[DFT (r2SCAN)] tetragonal Ag₂FeCuP₂O₈ (space group P4̄, tetragonal), +3% strain along [001], no Poisson relaxation: mean distance to the nearest neighbour = 1.731 Å, shortest distance from Fe to its first shell of neighbours = 1.973 Å, longest distance from Fe to its first shell of neighbours = 1.973 Å
[PET-OMat-S+D3(BJ) (machine-learned potential)] trigonal Hf₂CN₄ (space group P3̄m1, trigonal) (remark: without LO-TO splitting): highest zone-center phonon = 2102 cm-1
[DFT (LDA)] orthorhombic InBr (space group Cmcm, orthorhombic): volume = 29.1 Å³/atom [experiment: volume = 32.67 Å³/atom (diffraction)]
[hybrid DFT (HSE06)] monoclinic HfTi₂Zn₂Al₂ (space group P2/m, monoclinic): density of states within about 0.4 eV of the Fermi level = 0.521 states/eV per atom
[DFT (r2SCAN)] monoclinic FePdSe₄ (space group P2₁/c, monoclinic): density of states within about 0.4 eV of the Fermi level = 0.620 states/eV per atom, shear modulus (Hill average) = 47.84 GPa, Young's modulus (Hill average) = 124.7 GPa, Poisson's ratio (Hill average) = 0.303, longitudinal speed of sound in a polycrystal = 4.790 km/s, transverse speed of sound in a polycrystal = 2.545 km/s
[PET-OMat-S (machine-learned potential)] trigonal Hf₁₀Al₆N (space group P3̄1m, trigonal) (remark: without LO-TO splitting): highest zone-center phonon = 410 cm-1
[GW (G₀W₀@r2SCAN)] hexagonal LiICl₂ (space group P6₃/mmc, hexagonal): theoretical smallest direct gap = 3.523 eV
[PET-OMat-S (machine-learned potential)] monoclinic Zn₂LaAuTe₄ (space group P2/m, monoclinic): formation energy = -0.50 eV/atom
[r2SCAN+D3(BJ)] trigonal Sn₃S₃Se₂Te (space group P3m1, trigonal): density = 5.332 g/cm³, mean distance to the nearest neighbour = 2.669 Å, lattice constant a = 3.782 Å, lattice constant c = 18.55 Å, mean distance from the Sn site to its 6 nearest neighbours = 2.685 Å
[PET-OMat-S (machine-learned potential)] RuNi3Pt2 (space group P3m1): elastic constant C44 = 70.28 GPa, Poisson's ratio (Hill average) = 0.323, longitudinal speed of sound in a polycrystal = 4.988 km/s, transverse speed of sound in a polycrystal = 2.550 km/s, elastic Debye temperature = 360.1 K
[DFT (r2SCAN)] monoclinic Sc₂VNiO₆ (space group P2₁/c, monoclinic): formation energy = -2.96 eV/atom
[DFT-PBEsol] Al2GeO2 (space group I4/mmm): density of states within about 0.2 eV of the Fermi level = 0.319 states/eV per atom
[DFT (r2SCAN)] rhombohedral BaIrF₆ (space group R3̄m, rhombohedral), +3% strain along [112̄0], no Poisson relaxation: magnetic moment = 0.12 μB/atom
[DFT (r2SCAN)] tetragonal Sr₂Rh₄CuSb₃ (space group P4̄m2, tetragonal): volume = 20.9 Å³/atom
[DFT (LDA)] VMnGaC (space group P63mc): formation energy = -0.36 eV/atom
[GAM] Ca8Co (space group Fm-3m), -1.5% uniaxial strain along [110] (remark: doubtful): density of states within about 0.2 eV of the Fermi level = 0.926 states/eV per atom
[DFT (r2SCAN)] tetragonal HfZr₂TiO₈ (space group I4/mmm, tetragonal): lattice constant a = 5.010 Å, lattice constant c = 10.03 Å, density = 7.084 g/cm³, mean distance to the nearest neighbour = 2.144 Å
[DFT (r2SCAN)] triclinic Mg₂Cd₂ZnS₅ (space group P1, triclinic), P1 atomic arrangement with 50% mixed pairs: theoretical band gap = 2.55 eV
[DFT (r2SCAN)] CoCrRhSe4 (space group Cm): density of states within about 0.2 eV of the Fermi level = 0.363 states/eV per atom, spin polarisation near the Fermi level = 53.73 %, largest spin moment on one atom = 3.158 μB
[MN15-L] cubic Co₇In (space group Fm3̄m, cubic), under 7.5 GPa: density of states within about 0.2 eV of the Fermi level = 1.263 states/eV per atom, spin polarisation near the Fermi level = -79.34 %, largest spin moment on one atom = 1.968 μB
[r2SCAN0] trigonal SrPtTeO₆ (space group P312, trigonal): theoretical smallest direct gap = 5.269 eV
[vdW-DF-cx] tetragonal Zn₄S₂SeTe (space group P4/mmm, tetragonal): density of states within about 0.2 eV of the Fermi level = 0.302 states/eV per atom
[MACE-MPA-0 (machine-learned potential)] NbRuN (space group P4/nmm): formation energy = -0.55 eV/atom
[MACE-MPA-0 (machine-learned potential)] tetragonal Sc₃ZrAu₂ (space group P4/mmm, tetragonal): elastic constant C44 = 47.46 GPa, Poisson's ratio (Hill average) = 0.302, longitudinal speed of sound in a polycrystal = 3.874 km/s, transverse speed of sound in a polycrystal = 2.065 km/s, elastic Debye temperature = 249.2 K
[hybrid DFT (HSE06)] Pb5ZnSe5Te (space group P3): theoretical band gap = 1.05 eV
[PET-OMat-S (machine-learned potential)] trigonal Sn₃Ge₁₂Pb (space group P3m1, trigonal), +1% uniaxial deformation along [112̄0]: energy relative to the unstrained cell = 0.523 meV/atom, uniaxial stress, positive in tension = 0.665 GPa
[WC] pyrochlore Bi2Sn2O7 (space group Fd-3m): theoretical smallest direct gap = 2.966 eV
[DFT (r2SCAN)] Hf3C2 (space group P4/mbm): density = 13.68 g/cm³, mean distance to the nearest neighbour = 2.361 Å, lattice constant a = 6.420 Å, lattice constant c = 3.296 Å, mean distance from the C site to its first shell of neighbours = 2.346 Å
[MS-B86bl] rutile VO2 (space group P42/mnm), +2.25% shear strain between [110] and [001]: density of states within about 0.2 eV of the Fermi level = 0.437 states/eV per atom, spin polarisation near the Fermi level = 100 %, largest spin moment on one atom = 1.125 μB
[hybrid DFT (HSE06)] rhombohedral W₄C₃ (space group R3̄m, rhombohedral), lattice parameters set to V₄C₃ values: theoretical band gap = 0.00 eV
[DFT-PBEsol] cubic LaHg₂Cd (space group Fm3̄m, cubic): shear modulus (Hill average) = 20.45 GPa, Young's modulus (Hill average) = 55.82 GPa, elastic constant C11 = 89.63 GPa, elastic constant C12 = 58.34 GPa, elastic constant C44 = 24.47 GPa, Poisson's ratio (Hill average) = 0.365
[r2SCAN+SOC] monoclinic La₄BiAs₂Te (space group P2/m, monoclinic): formation energy = -1.74 eV/atom